First-principles data

At the r2SCAN+U level, Cu3SiO4 (I-42m) shows a maximum local magnetic moment of 0.55 μ_B, a Js of 0.00 T and a FM stabilisation energy against the most favourable competing order of -4 meV per magnetic atom.

According to r2SCAN, Zn2NBr (Pna21) has a bulk elastic modulus of 50 GPa.

At the HSEsol, of the electrons alone, at long wavelengths level, rhombohedral magnesium titanium nitride (MgTiN2) (R-3m) shows a n of 2.929 and a refractive index anisotropy (Δn) of 0.632.

At the r2SCAN level, the (001) surface of orthorhombic scandium niobium phosphide (ScNbP) (Pnma) shows an E_surf of 1.92 J m⁻².

At the r2SCAN level, monoclinic Mg2Si2Sb3P (C2) shows a theoretical density of 3.79 g/cm^3, an energy relative to competing phases of 115 meV atom⁻¹ and an energy of cohesion of 3.17 eV/atom.

According to HSE06, CaCl2-type PtO2 has a computed band gap of 2.04 eV. When PtO2 (P-3m1) is measured, the band gap is 1.3 eV (film, optical).

According to r2SCAN+rVV10, the (211) surface of orthorhombic ScAsS (Pnma) has an E_surf of 0.84 J m⁻².

At the HSE06 level, orthorhombic strontium oxide (SrO3) (Aea2) shows a computed band gap of 4.50 eV.

According to HSE06, stannite Cu2ZnSiTe4 (I-42m) has a κL along a at 300 K (HSE06, BTE) of 7.75 W m⁻¹ K⁻¹, a phononic thermal conductivity κph parallel to the crystallographic b axis at 300 K from the BTE at the HSE06 level of 7.75 W m⁻¹ K⁻¹, a HSE06 κph(300 K) along the crystallographic c axis from the Peierls–Boltzmann equation of 6.10 W m⁻¹ K⁻¹, a phonon mean free path at which the normalized cumulative κL reaches 0.5 (BTE with HSE06, T = 300 K) of 127.0 nm, an isotopically pure mean κL at 300 K (HSE06, BTE) of 7.37 W m⁻¹ K⁻¹ and a four-phonon scattering fraction for heat-carrying phonons at 300 K (BTE, HSE06) of 15.1 %.

According to r2SCAN, monoclinic TeSe5 (C2) has a theoretical density of 4.78 g/cm^3, an energy relative to competing phases of 1 meV atom⁻¹ and an energy of cohesion of 2.49 eV/atom.

According to HSE06, HgAu2GeTe3Se (Cm) has a computed band gap of 0.29 eV.

At the r2SCAN level, tetragonal Tm2Ru intermetallic (I4/mcm) shows a theoretical density of 10.64 g/cm^3, an energy relative to competing phases of 24 meV atom⁻¹ and a DOS at the Fermi level of 0.51 per eV per atom.

According to r2SCAN, ZrNi4Ge2 (P42/mnm) has a theoretical density of 8.49 g/cm^3, an energy relative to competing phases of 31 meV atom⁻¹, an energy of cohesion of 5.05 eV/atom and a DOS at the Fermi level of 0.74 per eV per atom.

According to r2SCAN, Ag2NiF6 (P21/c) has a V/N of 13.4 Å³/atom.

At the r2SCAN+rVV10 level, orthorhombic rubidium copper tantalum telluride (Rb2CuTaTe4) (Fddd) shows a bulk elastic modulus of 19 GPa.

At the r2SCAN+rVV10 level, the (11-23) surface of rhombohedral Zn4SeS3 (R3m) shows an E_surf of 0.81 J m⁻².

According to PBEsol, trigonal hafnium indium carbide (HfIn4C4) (P-3m1) has a bulk elastic modulus of 125 GPa.

At the r2SCAN level, rock-salt SrO shows a Debye sound velocity of 3.83 km s⁻¹, a fastest elastic wave speed in any crystal direction of 6.05 km s⁻¹, a min. single-crystal sound speed (all directions) of 3.33 km s⁻¹, a polycrystalline specific acoustic impedance ρv_L of 29.5 MRayl and a Cahill's glass limit of the phonon thermal conductivity at 300 K of 0.94 W m⁻¹ K⁻¹.

According to r2SCAN, triclinic RbCO2N4 (P-1) (remark: or more) has an electron effective mass of 50.00 mₑ.

According to DD-r2SCANH with spin-orbit coupling, cubic gallium aluminum phosphide (Ga3AlP4) (P-43m) has a computed band gap of 2.40 eV.

At the perturbation theory (r2SCAN) level, orthorhombic bismuth indium telluride (BiInTe) (Pnma) (temperature: 300, bands: hse06, carriers: holes, doping: 19) shows an electronic relative permittivity εel provided to AMSET of 14.5.

At the DD-r2SCANH with spin-orbit coupling level, Au2O(SeO3)2 (Pba2) shows an energy by which the lowest direct gap exceeds the band gap with the DD-r2SCANH functional of 0.01 eV.

According to Boltzmann equation in r2SCAN+rVV10, cubic magnesium cadmium selenide (MgCd3Se4) (P-43m) has a fraction of the phonon thermal conductivity carried by interband tunneling at 300 K (r2SCAN BTE) of 3.39 %, a κL,max/κL,min at 300 K (r2SCAN, BTE) of 1.00, a 300 K lattice thermal conductivity (LTC) in the lowest-κ direction from r2SCAN Boltzmann transport calculations of 4.73 W m⁻¹ K⁻¹, a mean relative phonon linewidth at 300 K (BTE, r2SCAN) of 1.88 % and an average κL at 300 K (BTE, r2SCAN) of 4.73 W m⁻¹ K⁻¹.

At the r2SCAN level, Y3C2 (C2/m) shows a total magnetic moment per atom of 0.20 Bohr magnetons per atom.